Simulation summary

Compound; Space group; System; expt.; Method; Remark; V/N [Å3/atom]
Ni₂Zr; Fd3̄m; -; volume = 13.84 Å³/atom (diffraction); DFT (PBEsol); -; 14
Al₃ScIn₄N₈; Cm; -; -; PET-MAD-S 1.6 (machine-learned potential); -; 13
B2 RuAl; Pm-3m; at 3 GPa; RuAl (Pm-3m) at ambient pressure: volume = 13.39 Å³/atom (diffraction); DFT (r2SCAN); -; 13
SnO2; P42/nmc; -; SnO2 (P42/mnm): volume = 11.91 Å³/atom (diffraction); SevenNet-l3i5 (machine-learned potential); -; 12
Sb₂Te₃; R3̄m; (0001) plane strained biaxially by -1%; unstrained Sb2Te3 (R-3m): volume = 31.24 Å³/atom (diffraction); r²SCAN+D3(BJ); -; 32
GeTiO4; P312; -; -; rigid-ion Morse (force field); doubtful; 22
La2YAl3O9; Cmmm; +3.6% biaxial strain in the (001) plane; -; SevenNet-0 (machine-learned potential); -; 11
Al₄Ge; R3̄m; -; -; MACE-MPA-0 (machine-learned potential); -; 25
Co₂Ti₂Ba₂As₄O; I4/mmm; (001) plane strained biaxially by +1.2%; -; DFT (PBE); -; 20
ZnCu₂Ni; P4/mmm; -; volume = 12.01 Å³/atom (diffraction); DFT (r2SCAN); -; 12
GaAl₂BAs₄; P4̄2m; (001) plane strained biaxially by -1.2%; -; GFN1-xTB (tight binding); -; 20
GaIn₅Sb₆; C2/m; under an applied pressure of 1 GPa; -; MACE-MPA-0 (machine-learned potential); -; 27
HgCdSTe; P3m1; (0001) plane strained biaxially by +1.6%; -; DFT (PBE); -; 32
SnSi₃; P4̄m2; -; -; PET-MAD-S 1.6 (machine-learned potential); -; 23
AsGa2AlN4; P-4m2; at 12 GPa; -; DFT (PBE); -; 12
Ga₂In₄P₃Sb₃; P3m1; -; -; PET-OMAD-S (machine-learned potential); -; 28
CoZnO2; P3m1; -; -; rigid-ion Morse (force field); -; 12
TaNO; C2/m; -; volume = 13.51 Å³/atom (diffraction); PET-OMAD-S (machine-learned potential); -; 13
NaY2Zn8In; Pmm2; -; -; CHGNet 0.3.0 (machine-learned potential); -; 19
PdNi; R3̄m; -; -; DFT-LDA; -; 12
GaCoRuCr; P4̄3m; -; -; DFT (PBE); -; 13
ReNiCa₃Se₇; I4mm; under an applied pressure of 1.5 GPa; -; PET-OMAD-S (machine-learned potential); -; 22
orthorhombic MgGeN2; Pna21; -; -; DFT (PBE); -; 12
TiZrSrBaO₆; F4̄3m; (001) plane strained biaxially by +2%; -; optB88-vdW; -; 14